## AlGe₂Sb (space group I4̄2d, tetragonal), (001) in-plane biaxial strain of -0.8%
PBEsol results
remark: without LO-TO splitting
highest-frequency Γ mode without LO–TO splitting: 369 cm⁻¹

## ordered Cd₀.₂Hg₀.₄Zn₀.₄Se (space group R3m, rhombohedral)
r²SCAN+D3(BJ) results
hole effective mass (harmonic mean over directions): 0.118 m_e

## GaBAs₂ (space group R3m, rhombohedral), (101̄0) in-plane biaxial strain of +0.5%
PET-OMat-S (machine-learned potential) results
average volume per atom: 18.8 Å3/atom

## ordered BaS₀.₂Se₀.₈ (space group Immm, orthorhombic)
PET-OMAD-S (machine-learned potential) results
isotropic shear modulus μ (Hill approximation): 21.09 GPa
E_VRH: 53.69 GPa
polycrystalline Poisson's ratio ν (Hill average): 0.273
isotropic aggregate VP: 3.689 km s⁻¹
S-wave velocity of the polycrystalline material: 2.062 km s⁻¹
Debye temperature derived from elastic moduli: 209.6 K

## Cu3N (space group Pm-3m), +2.4% biaxial strain in the (110) plane, other dimensions held
MS-B86bl results
total energy per atom referenced to zero strain: 6.357 meV/atom
mean in-plane stress σ∥ (positive = tensile): 4.889 GPa

## TiO₂ (space group C2/m, monoclinic)
r2SCAN results
mean separation ⟨d⟩ between titanium and its 6 closest neighbors: 1.957 angstrom

## Ga₂Te₃ (space group I4₁md, tetragonal), (001) in-plane biaxial strain of -1.5%
r2SCAN results
theoretical minimum vertical band gap: 1.331 eV

## HgMg₂SSe₂ (space group P3m1, trigonal)
r²SCAN+SOC results
average electron effective mass: 0.14 m_e

## ZnAgCd₂ (space group P4mm, tetragonal)
HSE06 results
remark: doubtful: it includes the strain energy of another functional's geometry
formation energy per atom: 0.00 eV/atom

## CdS (space group R3m, rhombohedral)
PET-OMat-S (machine-learned potential) results
average volume per atom: 26.2 Å3/atom
measured: CdS (F-43m): volume 24.81 Å³/atom (diffraction)

## stannite-type ZnCu₂SiS₄
PET-OMAD-S (machine-learned potential) results
isotropic shear modulus μ (Hill approximation): 35.50 GPa
E_VRH: 93.91 GPa
elastic modulus C11: 117.1 GPa
elastic modulus C12: 74.28 GPa
elastic modulus C13: 73.69 GPa
elastic modulus C33: 117.5 GPa

## ScSb₃STe₅ (space group Pm, monoclinic)
rVV10 results
remark: doubtful
average electron effective mass: 0.29 m_e

## AlV₃ (space group P4/mmm, tetragonal)
HSE06 results
remark: without LO-TO splitting
highest-frequency Γ mode without LO–TO splitting: 334 cm⁻¹

## Pd₇Ca (space group Fm3̄m, cubic)
GFN1-xTB (tight binding) results
isotropic aggregate VP: 4.241 km s⁻¹
S-wave velocity of the polycrystalline material: 1.876 km s⁻¹
Debye temperature derived from elastic moduli: 252.9 K

## GaAl2P3 (space group I-4m2), at 2 GPa
r2SCAN results
remark: without LO-TO splitting
highest-frequency Γ mode without LO–TO splitting: 470 cm⁻¹

## ordered In₀.₂₅Ga₀.₇₅N (space group P3m1, trigonal)
PBEsol results
formation energy per atom: -0.38 eV/atom